Relaxed structures from a DFT study of GaAs (F-43m) with F on 6.25% of the As sites (1.4×10²¹ cm⁻³); periodic array of neutral dopants, at the undoped r2SCAN lattice

They can include metastable forms, forms that only their symmetry keeps from distorting, and reference structures, such as a clean host or a free molecule. Many lattices were held, and may come from another functional.

A doped cell (Ga16As15F), relaxed in r2SCAN on the undoped crystal's lattice:
{"group": "I-43m", "cell": {"a": 11.336}, "sites": [["As", "6b", 0, 0, 0.5], ["As", "24g", 0.0004, 0.248, 0.248], ["F", "2a", 0, 0, 0], ["Ga", "8c", 0.1192, 0.1192, 0.8808], ["Ga", "24g", 0.1251, 0.3741, 0.6259]]}

A doped cell (Ga16As15F), relaxed in r2SCAN on the undoped crystal's lattice:
{"group": "R3m", "cell": {"a": 16.031, "c": 9.817}, "sites": [["As", "9b", 0.0806, 0.1612, 0.1607], ["As", "9b", 0.1655, 0.0828, 0.8269], ["As", "9b", 0.1671, 0.3342, 0.8265], ["As", "18c", 0.0011, 0.2477, 0.4908], ["F", "3a", 0, 0, 0.5869], ["Ga", "3a", 0, 0, 0.2863], ["Ga", "9b", 0.0836, 0.1673, 0.9117], ["Ga", "9b", 0.1616, 0.0808, 0.5781], ["Ga", "9b", 0.1668, 0.3337, 0.5764], ["Ga", "18c", 0.0033, 0.2502, 0.2398]]}

A doped cell (15 As, 1 F and 16 Ga atoms), relaxed in r2SCAN on the undoped crystal's lattice:
32
Lattice="-5.668 5.668 5.668 5.668 -5.668 5.668 5.668 5.668 -5.668" pbc="T T T"
Ga 5.687 2.894 -2.806
As 1.552 4.39 -1.403
As 1.636 9.698 -1.335
Ga 2.906 2.878 -0.004
Ga 0.037 5.745 -0.008
Ga 3.261 8.068 0.11
As 1.462 1.385 1.319
As 7.032 1.459 1.321
As 4.244 -1.441 1.482
As 4.253 4.277 1.484
As 1.437 7.089 1.484
Ga 8.527 0.034 2.579
Ga -0.032 2.811 2.581
Ga 5.744 -2.754 2.905
Ga 2.773 -0.018 2.856
Ga 5.724 2.86 2.864
Ga -2.856 5.608 2.868
Ga 2.755 5.592 2.906
F -1.417 1.42 3.067
As 4.251 -4.25 4.249
As 4.246 1.42 4.217
As -1.418 7.087 4.221
As 1.2 -1.198 4.326
As 1.282 4.115 4.267
Ga 2.745 -2.743 5.578
Ga 2.79 2.759 5.669
Ga -0.075 5.627 5.666
Ga -0.417 0.42 5.772
As 4.211 -1.363 6.988
As 4.286 4.205 6.99
As 1.393 1.412 7.158
Ga 0.089 -0.089 11.245
